We ran rMS-RPBEl on MgZnO2 in P4/nmm (+3% uniaxial strain along [100], other dimensions held) and found that its total energy per atom referenced to zero strain is 8.578 meV per atom and its uniaxial stress (tension positive) is 8.668 GPa. We ran GGA-PBEsol on Nb2AlC in #166 and found that its phonon contribution to the basal-plane electrical resistivity at 300 K is 27.33 μΩ·cm, its ρc (phonon-limited, 300 K) is 31.55 μΩ·cm, its λe-ph is 0.532 and its electron mean free path λ (300 K) is 5.188 nm. Measurements on Nb2AlC (P63/mmc) find a resistivity of 29.4 μΩ cm (ceramic) and a resistivity of 29 μΩ cm (300 K). When SrPd2In in #194 (+0.5% axial strain in the [11-20] direction) is calculated with r²SCAN, the calculated energy band gap is 0.00 eV. When La2Co4Ge3As in #38 is calculated with HSE06 (remark: doubtful), the mean atomic volume is 18.3 Å^3/atom. When Ta4N3 in I4/mmm (+0.8% uniaxial strain along [001]) is calculated with GGA-PBEsol, the mean atomic volume is 11.6 Å^3/atom. When LiNO3 in R-3c is calculated with HSEsol, the lowest optical-branch frequency at the BZ center (negative for an imaginary mode) is 133.3 cm^-1. When Al3PAsSb in C2221 is calculated with GGA-PBEsol, the compression modulus is 69 GPa. When RbCdYBr5Cl in #1 (ε = +2% along [001], all other strain components zero) is calculated with TASK, the calculated Eg (direct) is 5.066 eV. We ran HSE06 on SrCaSe6 in #81 (constrained to the SrCaS6 lattice) and found that its calculated energy band gap is 1.61 eV. We ran GGA-PBEsol on Al4NP2As in #115 and found that its lowest optical-branch frequency at the BZ center (negative for an imaginary mode) is 81.97 cm^-1. We ran r²SCAN on BaLaCuO4 in #107 (+2% biaxial strain parallel to (001)) and found that its electronic DOS in a window of about ±0.2 eV centered on the Fermi energy is 0.234 states/eV per atom, its total energy per atom referenced to zero strain is 5.335 meV per atom and its direction-averaged in-plane stress σip (positive for tension) is 3.149 GPa. We ran GGA-PBEsol on Cd4HgSeTe4 in I-4 and found that its mh* (harmonic average over directions) is 0.083 m_e, its polycrystalline shear modulus in the Voigt-Reuss-Hill approximation is 14.36 GPa, its polycrystalline Young's modulus (Hill) is 38.80 GPa, its elastic modulus C11 is 59.01 GPa and its elastic modulus C12 is 33.35 GPa.